DFT results

compound & space group & case & measured & theory & result \\
\hline
Pb$_{3}$MgSe$_{4}$ & P4/mmm, tetragonal & - & - & MS-B86bl & formation energy -0.62 eV per atom \\
CaNiCu$_{2}$ & R3m, rhombohedral & - & - & DFT (PBEsol) & lowest optical phonon at the zone centre (negative if imaginary) 91.55 cm⁻¹ \\
HZO & Pmn2$_{1}$, orthorhombic & +1.5% [100] uniaxial strain & Hf0.5Zr0.5O2 (alloy, mixed orthorhombic/tetragonal): static permittivity = 36 (298 K, 10 nm ALD film, oxygen-rich (10 s ozone dose), 1 kHz, zero bias, small-signal capacitance) & DFT (r2SCAN) & static dielectric constant 27.8 \\
InGaOSe$_{2}$ & Cc, monoclinic & - & - & DFT (PBEsol) & density 4.539 g/cm³; mean distance to the nearest neighbour 2.093 Å; lattice constant a 10.62 Å; lattice constant b 8.075 Å; lattice constant c 7.657 Å; β of the conventional cell 127.0 ° \\
Cu2In & R3m & on the lattice of Ag2In & - & DFT (r2SCAN) & mean distance to the nearest neighbour 2.738 Å; mean distance from the Cu site to its 12 nearest neighbours 2.975 Å \\
Ti$_{2}$Pt$_{2}$Ni$_{2}$InAl & P$\bar{4}$m2, tetragonal & - & - & hybrid DFT (HSE06) & density of states within about 0.2 eV of the Fermi level 0.509 states/eV per atom \\
Nb$_{3}$Pd$_{2}$ & I4/mmm, tetragonal & (001) plane strained biaxially by +1.5% & - & r2SCAN-L & density of states within about 0.2 eV of the Fermi level 0.832 states/eV per atom \\
MgHgS$_{2}$ & R$\bar{3}$m, rhombohedral & - & - & PET-MAD-S 1.6+D3(BJ) (machine-learned potential) & lowest optical phonon at the zone centre (negative if imaginary) 85.95 cm⁻¹ \\
Cs$_{3}$KAu$_{2}$P$_{2}$ & Pm, monoclinic & - & - & DFT (r2SCAN) & density 5.501 g/cm³; mean distance to the nearest neighbour 2.986 Å; lattice constant a 6.429 Å; lattice constant b 6.595 Å; lattice constant c 6.753 Å; β of the conventional cell 109.6 ° \\
LaSF & P63/mmc & - & LaSF (P4/nmm): optical gap = 2.8 eV (at an unstated temperature) & TASK & theoretical band gap 3.15 eV \\
Tl$_{2}$Ga$_{2}$S$_{3}$Te & P3m1, trigonal & at 1 GPa & - & r2SCAN+D3(BJ) & volume 26.0 Å³ per atom \\
Zn2LaSi2 & P4/mmm & - & - & LAK & volume 19.2 Å³ per atom \\
CaPbSe$_{2}$ & R$\bar{3}$m, rhombohedral & - & - & DFT-LDA & mean electron effective mass 0.19 electron masses \\
Ag$_{2}$HgGeS$_{2}$Se$_{2}$ & C2, monoclinic & - & - & DFT (PBEsol) & bulk modulus 53 GPa \\
BaAuAs & P$\bar{6}$m2, hexagonal & - & - & hybrid DFT (HSE06) & volume 27.5 Å³ per atom \\
tungsten & P6/mmm, hexagonal & - & - & MS2 & density of states within about 0.2 eV of the Fermi level 1.277 states/eV per atom; mean Fermi velocity 3.781 10⁵ m/s \\